First-principles data

Q: What does LDA give for a (11-20)-oriented surface of Ga2AlP2As (P3m1, #156) (slab thickness = 7.9 Å)?
A: The computed direct gap E_g,dir is 1.436 eV.

Task: estimate the HSEsol result for a (010)-oriented surface of YScN2 (C2/m, #12) (slab thickness = 5.0 Å) (remark: doubtful: the step to a band edge, which was taken from another method's bands, may not hold here).
Answer: computed direct gap E_g,dir 1.099 eV

Q: What does HSE06 give for a (010)-oriented surface of Pb4SnSe5 (R-3m, #166) (slab thickness = 8.6 Å)?
A: The computed direct gap E_g,dir is 1.357 eV.

Task: estimate the HSE06 result for a sheet of Ge2SbAlSe5 (P3m1, #156) (layer count 1).
Answer: computed direct gap E_g,dir 1.070 eV

Q: What does LDA give for a (0001)-oriented surface of ilmenite-type LiTaO3 (slab thickness = 19.3 Å)?
A: The computed direct gap E_g,dir is 4.378 eV.
As measured, bulk LiTaO3 (R3c) has a smallest direct gap of 4.9 eV (298 K).

Task: estimate the HSE06@PBE result for the (11-20) surface of Cd4S3Se (P3m1) (10.6 Å film).
Answer: computed direct gap E_g,dir 2.336 eV

Task: estimate the PBE+D3(BJ) result for CdSb (Pbca, #61).
Answer: computed direct gap E_g,dir 0.436 eV

Q: What does LDA give for SnHgS2 (R3m, #160)?
A: The computed direct gap E_g,dir is 0.987 eV.

Q: What does SCAN give for Si2GeN4 (P21/m)?
A: The computed direct gap E_g,dir is 4.323 eV.

Task: estimate the r²SCAN+D3(BJ) result for LiBiCl4 (C2/m, #12).
Answer: computed direct gap E_g,dir 3.415 eV

Task: estimate the PBE result for a (11-20)-oriented surface of AlYO3 (P3m1, #156) (slab thickness = 9.9 Å).
Answer: computed direct gap E_g,dir 3.443 eV

Q: What does PBEsol+D3(BJ) give for a sheet of ordered Mg0.5Cd0.5ClBr (Cm, #8) (3-layer slab)?
A: The computed direct gap E_g,dir is 3.474 eV.

Q: What does SCAN give for chalcopyrite ZnSnAs2 (remark: doubtful: the gap is so narrow that the bands may be crossed or inverted)?
A: The computed direct gap E_g,dir is 0.133 eV.
Experimentally, it has a band gap of 0.7 eV.

Q: What does HSE06 give for GeSc2Te4 (I-4m2, #119)?
A: The computed direct gap E_g,dir is 0.717 eV.

Q: What does LDA give for ordered Sn0.5Ge0.5Bi2Te4 (C2/m, #12)?
A: The computed direct gap E_g,dir is 0.339 eV.

Task: estimate the PBE0@PBE result for ordered Hg0.5Mg0.5Se0.5Te0.5 (R3m, #160).
Answer: computed direct gap E_g,dir 1.523 eV

Task: estimate the PBEsol result for a (010)-oriented surface of AuAlAsBr (Cc, #9) (slab thickness = 22.8 Å).
Answer: computed direct gap E_g,dir 1.581 eV

Task: estimate the PBE0@PBE result for beta-GaSe.
Answer: computed direct gap E_g,dir 2.314 eV
Measurements on it find a smallest direct gap of 1.97 eV (powder, diffuse reflectance).

Task: estimate the HSE06@PBE result for MgPbO2 (P4mm, #99).
Answer: computed direct gap E_g,dir 3.165 eV

Q: What does PBE give for the (100) surface of Hg5S2Se2Te (Imm2) (4.3 Å film)?
A: The computed direct gap E_g,dir is 0.919 eV.

Q: What does PBE+D3 give for β-MgCl2 (P-3m1, #164)?
A: The computed direct gap E_g,dir is 5.517 eV.
As measured, MgCl2 (R-3m) has a band gap of 9.2 eV.

Q: What does PBE give for Al2CO (P-6m2, #187)?
A: The computed direct gap E_g,dir is 1.978 eV.

Task: estimate the HSE06@PBE result for GeSiO4 (P-421m).
Answer: computed direct gap E_g,dir 4.958 eV

Q: What does HSE06@PBE give for a (110)-oriented surface of zinc-blende Si0.5Ge0.5 (5.9 Å layer with hydrogen surface passivation)?
A: The computed direct gap E_g,dir is 2.174 eV.

Task: estimate the HSE06@PBE result for ordered Mg0.5Zn0.5F2 (P-42_1m, #113).
Answer: computed direct gap E_g,dir 7.527 eV

Task: estimate the HSEsol result for a (11-20) film of ordered GaAs0.5Sb0.5 (t_film ≈ 8 Å, surface ∥ parent {110}_cubic, outermost As → N).
Answer: computed direct gap E_g,dir 0.647 eV

Task: estimate the LDA result for a (010)-oriented surface of ordered In0.6Ga0.4P0.8As0.2 (Imm2, #44) (slab thickness = 8.1 Å).
Answer: computed direct gap E_g,dir 1.124 eV

Q: What does HSE06@PBE give for a (010)-oriented surface of Bi3SbS3Te3 (Cm, #8) (slab thickness = 4.2 Å)?
A: The computed direct gap E_g,dir is 2.476 eV.

Q: What does PBE give for a (001)-oriented surface of AgReO4 scheelite (slab thickness = 14.5 Å)?
A: The computed direct gap E_g,dir is 2.501 eV.

Q: What does HSE06@PBE give for a sheet of Hf3SSe5 (Cm, #8) (2-layer slab)?
A: The computed direct gap E_g,dir is 1.508 eV.

Task: estimate the PBE0@PBE result for the (100) surface of Ga4AlP5 (Imm2) (3.9 Å film).
Answer: computed direct gap E_g,dir 3.401 eV

Q: What does LDA give for In5GaTe2Se4 (Cm, #8) (remark: doubtful: the gap is so narrow that the bands may be crossed or inverted)?
A: The computed direct gap E_g,dir is 0.083 eV.